DFT-PBEsol gives ScInN2 (P4/nmm, #129) (-1.5% biaxial strain in the (001) plane) an average volume per atom of 11.6 A^3/atom.

hybrid DFT (HSE06) predicts that PtRhB2 (I-4m2, #119) (at 4.5 GPa) has an average volume per atom of 13.0 A^3/atom.

optB88-vdW gives PdIn2SnBi (P3m1) an average volume per atom of 28.0 A^3/atom.

DFT-PBEsol predicts that CdHg2ZnTe4 (Amm2) has an average volume per atom of 32.7 A^3/atom.

rVV10 predicts that BP (P-6m2, #187) (-3% uniaxial strain along [1-100]) has an average volume per atom of 16.2 A^3/atom. When unstrained BP (F-43m) is measured, the volume is 11.77 Å³/atom (diffraction).

DFT-PBEsol gives LaSF (R-3m, #166) an average volume per atom of 22.6 A^3/atom. Measurements on LaSF (P4/nmm) find a volume of 18.96 Å³/atom (diffraction).

OFR2 predicts that MoCuAl (P4/nmm, #129) has an average volume per atom of 13.9 A^3/atom.

r2SCAN+SOC gives Sr2Sc3InO8 (Cm, #8) an average volume per atom of 12.8 A^3/atom.